Simulation summary

rock-salt CdTe (Fm-3m) | DFT-LDA | cell volume per atom: 26 Å³ per atom [measured: CdTe (F-43m): volume = 34.01 Å³/atom (diffraction)]
SbI3Cl8 (P-1), +0.5% uniaxial strain along [100] | optB88-vdW (remark: doubtful) | me*: 2.02 mₑ
Fe (Im-3m, no. 229), started as bcc | WC | net magnetic moment μ: 2.0 μB/atom [measured: saturation moment per atom = 2.2 μB (bulk)]
Mg2ScGa3O8 (R-3m, no. 166) | DFT-LDA | theoretical VBM–CBM gap: 3.2 eV